1. θ-CuGa2, -0.75% biaxial strain in the (001) plane: rSCAN electronic density of states near the Fermi level (within about 0.4 eV) 0.245 states/eV per atom
2. MgZn3O4 in P3m1, No. 156, N atom occupying an O lattice site (NO) (site 4 of 4), with 25% nitrogen: PBE calculated largest gap near E_F 0.798 eV, calculated occupied-unoccupied gap 0.000 eV; vs experiment: MgZn3O4 (alloy, P63mc): band gap = 3.83 eV (film, optical absorption)
3. PdNiSi4 in R-3m, (11-20) surface, 5.9 Å film: PBE (remark: doubtful) electronic density of states near the Fermi level (within about 0.2 eV) 0.479 states/eV per atom
4. InGaAlP3 in Imm2, No. 44, (010)-oriented surface, t_film = 8.0 Å: PBE electron affinity χ 4.09 eV
5. W2MoS5Se in Cm, No. 8, two-dimensional crystal, 2-layer: PBE+D3(BJ) (remark: doubtful) electron affinity χ 4.15 eV
6. Mg2PCl in P3m1, No. 156, neutral Mg-site vacancy (VMg) (4-fold site), 36-atom simulation cell, with respect to the elemental phases: PBE+D3 (remark: doubtful: it includes the strain energy of another functional's geometry) defect formation energy 3.43 eV
7. CdHgZnS3 in P3m1, neutral Zn vacancy, 24-atom cell: PBEsol (remark: doubtful: the moment doesn't fit the electron count, so bands are partly filled on this k-mesh) total spin magnetic moment of the cell 0.911 μ_B, max. atomic spin moment m_s 0.114 μ_B
8. TaN in P63/mmc, No. 194, O atom occupying a N lattice site (ON), on 1 of 18 sublattice sites: r²SCAN lattice parameter along the a axis 2.949 Å, lattice constant c 5.670 Å, average distance from the dopant site to its 6 nearest neighbors 2.253 Å, per-atom volume change ΔV/V_0 0.279 %
9. Ge5Si in P3m1, No. 156, (11-20)-oriented surface, slab thickness 6.1 Å, H-passivated: RPBE electron affinity χ 3.26 eV
10. 3R-MoS2 in R3m, No. 160, two-dimensional crystal, 2-layer: PBE+D2 (remark: doubtful) electron effective mass m* 0.78 m₀
11. Fe5CoNi4 in P2/m, (110) surface, 8.5 Å film: WC electronic density of states near the Fermi level (within about 0.2 eV) 0.938 states/eV per atom, spin polarization around the Fermi energy -57.23 %, max. atomic spin moment m_s 3.098 μ_B
12. cubic BAs in F-43m, No. 216, (110)-oriented surface, t_film = 10.1 Å: LAK valence band maximum below the vacuum level 5.41 eV
13. HgZnSe2 in P3m1, No. 156, (11-20)-oriented surface, t_film = 8.3 Å: PBE valence band maximum below the vacuum level 5.67 eV
14. FeSi-type RuSi in P213, No. 198: PBEsol lattice parameter along the a axis 4.690 Å, density 8.315 g/cm³, mean nearest-neighbour distance 2.380 Å, closest atom–atom distance 2.380 Å; vs experiment: a = 4.7 Å (cubic, T^4), density = 8.3 g/cm³ (cubic, T^4)
15. cubic ZnS, neutral Zn-site vacancy (VZn), 32 atoms per supercell: PBEsol (remark: doubtful: the moment doesn't fit the electron count, so bands are partly filled on this k-mesh) total spin magnetic moment of the cell 0.880 μ_B, max. atomic spin moment m_s 0.075 μ_B
16. PtNiSi in I-4m2, No. 119: PBEsol lattice parameter along the a axis 3.893 Å, lattice constant c 5.436 Å, density 11.37 g/cm³, mean nearest-neighbour distance 2.374 Å, closest atom–atom distance 2.374 Å
17. YAlInN3 in P3m1, (11-20) surface, 8.1 Å film: r²SCAN γ_surf 1.76 J m-2
18. Al2SeS, neutral S-site vacancy (VS) in a sheet, 36 atoms per supercell: PBEsol valence band maximum below the vacuum level 5.61 eV
19. ScInGa2B4N8 in C2, No. 5: PET-OMat-S (machine-learned potential) polycrystalline shear modulus in the Voigt-Reuss-Hill approximation 117.8 GPa, VRH-averaged elastic modulus E 300.9 GPa, highest Γ-point phonon frequency of the simulation cell 908.4 1/cm, formation energy referenced to the I-4 phases of InGaB2N4 and ScGaB2N4 4.074 meV per atom, VRH Poisson's ratio 0.277, longitudinal wave velocity of the polycrystalline aggregate 8.534 km s⁻¹
20. hP12-WB2 in P63/mmc, No. 194, neutral B-site vacancy (VB) (site 1 of 3), B-rich limit, 48-atom supercell: revTPSS (remark: doubtful: it includes the strain energy of another functional's geometry) defect formation energy 2.77 eV
21. ZrSnSe4 in C2/m, sheet, 1 layer: r²SCAN electron work function 6.09 eV
22. GaAlB2N4 in P3m1, No. 156, (11-20)-oriented surface, t_film = 5.8 Å: PBE0@PBE calculated smallest direct gap 3.981 eV
23. CsCd4As3 in R-3m, No. 166, (11-20)-oriented surface, t_film = 6.7 Å: PBEsol electron work function 4.11 eV
24. PbSiO3 in Pm-3m, No. 221: PBE lattice parameter along the a axis 3.743 Å